First-principles data

Task: estimate the PBEsol result for CuPO₂ [P4mm].
Answer: cell volume per atom 10.4 Å³/atom

Task: estimate the PBE+D3(BJ) result for SnGe [R3m].
Answer: cell volume per atom 30.0 Å³/atom

Q: What does PET-OMat-S (machine-learned potential) give for Cd2VAsO7 [C2/m]?
A: The cell volume per atom is 14.7 Å³/atom.

Q: What does MACE-MPA-0 (machine-learned potential) give for Co₄Nb₃Ti [P4/mmm] (remark: doubtful: it relaxed to a cell whose proportions differ from the given one's by over 8%)?
A: The cell volume per atom is 14.1 Å³/atom.

Q: What does PBE give for PdPtNi₂ [I4/mmm]?
A: The cell volume per atom is 13.3 Å³/atom.

Q: What does PBE give for Ti₂Ni₂N₃F₃ [R3] (+2% biaxial strain in the (0001) plane)?
A: The cell volume per atom is 11.7 Å³/atom.

Q: What does LDA give for In3PAs2 [Imm2]?
A: The cell volume per atom is 26.7 Å³/atom.

Q: What does PBE+D4 give for Li₂InF₃ [Immm] (at 4.5 GPa)?
A: The cell volume per atom is 11.9 Å³/atom.

Q: What does MACE-MPA-0 (machine-learned potential) give for NiPtIr₂Fe₄ [C2/m]?
A: The cell volume per atom is 13.1 Å³/atom.

Q: What does rev-vdW-DF2 give for MoWTe₄ [P-6m2]?
A: The cell volume per atom is 25.4 Å³/atom.

In the lab, unstrained SiO2 (P3121) shows a volume of 12.62 Å³/atom (diffraction).
Task: estimate the Vashishta (force field) result for low quartz (SiO₂) (-0.8% biaxial strain in the (0001) plane).
Answer: cell volume per atom 12.4 Å³/atom

Q: What does PBEsol give for PtNi [R-3m]?
A: The cell volume per atom is 13.0 Å³/atom.